Calculations on SrInBi (space group P63/mmc) (on the lattice of SrAgBi) with PBE+D3(BJ) yield a mean density of states in a window of roughly ±0.2 eV centred on E_F of 0.585 states/eV per atom.

With LAK, we obtain for GaBNSb (space group P3m1) a mean density of states in a window of roughly ±0.2 eV centred on E_F of 0.094 states/eV per atom.

With r2SCAN+rVV10, we obtain for zirconium(I) bromide (ZrBr) (space group R-3m) (+1.6% biaxial strain in the (0001) plane) (remark: doubtful) a mean density of states in a window of roughly ±0.2 eV centred on E_F of 0.152 states/eV per atom.

Calculations on Ti2ZrMoC4 (space group C2/m) (-1.5% biaxial strain in the (001) plane) with LDA yield a mean density of states in a window of roughly ±0.2 eV centred on E_F of 0.344 states/eV per atom, a total energy per atom referenced to zero strain of 9.860 meV/atom and an average in-plane stress (tensile positive) of -10.36 GPa.

Calculations on HfZrTiN3 (space group P3m1) (+3% biaxial strain in the (0001) plane, other dimensions held) with MS2 (remark: doubtful: the k-mesh, or the interpolation on it, may be too coarse) yield a mean density of states in a window of roughly ±0.2 eV centred on E_F of 0.365 states/eV per atom.

Calculations on CoPtCu2 (space group P2/m) (on the lattice of CoPtNi2) with WC yield a mean density of states in a window of roughly ±0.2 eV centred on E_F of 0.979 states/eV per atom, a ⟨v_F⟩ of 2.875 10⁵ m/s, a spin polarization P close to the Fermi level of -55.87 % and a largest atomic spin magnetic moment of 1.572 μ_B.

Calculations on hcp Hf (space group P63/mmc) (+2% uniaxial strain along [11-20]) with PBE yield a mean density of states in a window of roughly ±0.2 eV centred on E_F of 0.800 states/eV per atom, a ⟨v_F⟩ of 3.986 10⁵ m/s, a total energy per atom referenced to zero strain of 3.707 meV/atom and a σ (uniaxial, tension positive) of 2.651 GPa.

Calculations on NiAg (space group R-3m) (+1.5% uniaxial strain along [0001]) with PBE (remark: doubtful) yield a mean density of states in a window of roughly ±0.2 eV centred on E_F of 0.998 states/eV per atom.

With LDA, we obtain for fcc palladium (-3% biaxial strain in the (001) plane) a mean density of states in a window of roughly ±0.2 eV centred on E_F of 1.955 states/eV per atom, a ⟨v_F⟩ of 3.225 10⁵ m/s, a total energy per atom referenced to zero strain of 14.99 meV/atom and an average in-plane stress (tensile positive) of -6.513 GPa.

Calculations on AlB2-type NbB2 (space group P6/mmm) with TPSS yield a mean density of states in a window of roughly ±0.2 eV centred on E_F of 0.340 states/eV per atom and a ⟨v_F⟩ of 8.293 10⁵ m/s.

Calculations on TaGe (space group F-43m) with PW91 yield a mean density of states in a window of roughly ±0.2 eV centred on E_F of 0.863 states/eV per atom, a ⟨v_F⟩ of 3.631 10⁵ m/s, an elastic stiffness coefficient c11 of 102.3 GPa, an elastic stiffness coefficient c12 of 91.17 GPa and an elastic stiffness coefficient c44 of -14.91 GPa.

Calculations on AuGa3 (space group Pm-3n) (at 5 GPa) with PBE (remark: doubtful) yield a mean density of states in a window of roughly ±0.2 eV centred on E_F of 0.409 states/eV per atom.

With PBEsol, we obtain for Ti6IrAu (space group Pm-3) a mean density of states in a window of roughly ±0.2 eV centred on E_F of 1.220 states/eV per atom.

With PBE, we obtain for Ta2NbN3 (space group P-6) (-1.2% biaxial strain in the (0001) plane) (remark: doubtful) a mean density of states in a window of roughly ±0.2 eV centred on E_F of 0.106 states/eV per atom.

Experimentally, Pt (Fm-3m) has a shear modulus of 64 GPa (approximate, sample dependent), a Young's modulus of 173 GPa (293 K, 99.9% Pt), a C11 of 346.7 GPa (single crystal, 300 K) and a C12 of 250.7 GPa (fcc, 298 K). Calculations on Pt (space group Fm-3m) with PBE yield a mean density of states in a window of roughly ±0.2 eV centred on E_F of 1.901 states/eV per atom, a ⟨v_F⟩ of 4.050 10⁵ m/s, a Voigt–Reuss–Hill shear modulus of 56.12 GPa, a VRH Young's modulus of 156.4 GPa, an elastic stiffness coefficient c11 of 302.5 GPa and an elastic stiffness coefficient c12 of 216.5 GPa.

Calculations on NiPtGeSi (space group Pm) with r2SCAN yield a mean density of states in a window of roughly ±0.2 eV centred on E_F of 0.251 states/eV per atom.

With revPBE, we obtain for a freestanding sheet of ReSSe (on the lattice of WSSe) a mean density of states in a window of roughly ±0.2 eV centred on E_F of 1.101 states/eV per atom.

Calculations on Mo2O3S3 (space group C2/m) (at 2.5 GPa) with LDA yield a mean density of states in a window of roughly ±0.2 eV centred on E_F of 0.352 states/eV per atom.

Calculations on Ta3NbC4 (space group Pmm2) (+1.5% uniaxial strain along [001]) with WC yield a mean density of states in a window of roughly ±0.2 eV centred on E_F of 0.857 states/eV per atom.

With LDA, we obtain for CuSn2GeO4 (space group Cm) a mean density of states in a window of roughly ±0.2 eV centred on E_F of 0.490 states/eV per atom and a largest atomic spin magnetic moment of 0.006 μ_B.

Experimentally, CuO (C2/c) has a shear modulus of 47 GPa (polycrystal, measured elastic data extrapolated to full density) and a Young's modulus of 125 GPa (polycrystal, measured elastic data extrapolated to full density). With PBEsol, we obtain for CuO (space group F-43m) a mean density of states in a window of roughly ±0.2 eV centred on E_F of 1.155 states/eV per atom, a ⟨v_F⟩ of 2.812 10⁵ m/s, a Voigt–Reuss–Hill shear modulus of 16.94 GPa, a VRH Young's modulus of 49.07 GPa and a relative energy vs. the P42/mmc polymorph of 162.4 meV/atom.

Calculations on ditantalum silicide (Ta2Si) (space group I4/mcm) with PBE yield a mean density of states in a window of roughly ±0.2 eV centred on E_F of 0.554 states/eV per atom.

With r2SCAN, we obtain for Hg2SeTe (space group R-3m) a mean density of states in a window of roughly ±0.2 eV centred on E_F of 0.573 states/eV per atom and a ⟨v_F⟩ of 5.800 10⁵ m/s.

Calculations on Co3SeSn2S (space group R3m) with PBEsol yield a mean density of states in a window of roughly ±0.2 eV centred on E_F of 0.513 states/eV per atom, a spin polarization P close to the Fermi level of 37.34 % and a largest atomic spin magnetic moment of 0.314 μ_B.